Computed values

zinc-blende InSb (F-43m)
functional: DFT-PBEsol
volume: 34.6 Å3/atom
experiment: volume 33.98 Å³/atom (diffraction)

CsCl-type PdLu
functional: HSE06+D3
volume: 19.3 Å3/atom
experiment: volume 19.91 Å³/atom (diffraction)

tetragonal Mn2BaP2 (I4/mmm, #139)
functional: r²SCAN, at 300 K with vibrations
volume: 21.6 Å3/atom
experiment: volume 21.29 Å³/atom (diffraction)

L12 Al3U
functional: revTPSS
volume: 19.0 Å3/atom
experiment: volume 19.23 Å³/atom (diffraction)

AlB2-type LuB2 (P6/mmm)
functional: PET-MAD (a learned potential that was trained on r²SCAN), at its own relaxed structure and not DFT's
volume: 11.0 Å3/atom
experiment: volume 11.26 Å³/atom (diffraction)

Cu2ZnSnSe4 (I-42m)
functional: DFT (r2SCAN)
volume: 23.1 Å3/atom
experiment: volume 22.93 Å³/atom (diffraction)

cubic AgSbO3 (Fd-3m, #227)
functional: optB88-vdW
volume: 14.0 Å3/atom
experiment: volume 13.44 Å³/atom (298 K, diffraction)

orthorhombic NbCuCs2Se4 (Fddd, #70)
functional: AM05
volume: 34.4 Å3/atom
experiment: volume 33.39 Å³/atom (293 K, diffraction)

alpha-Li3N
functional: LAK
volume: 10.9 Å3/atom
experiment: volume 11.36 Å³/atom (diffraction)

monazite CePO4
functional: r²SCAN+rVV10
volume: 12.4 Å3/atom
experiment: volume 12.48 Å³/atom (diffraction)

beta-MnS (F-43m, #216)
functional: vdW-DF2
volume: 22.1 Å3/atom
experiment: volume 21.95 Å³/atom (diffraction)

orthorhombic CrCl2 (Pnnm, #58)
functional: PBE0
volume: 25.0 Å3/atom
experiment: volume 23.00 Å³/atom (diffraction)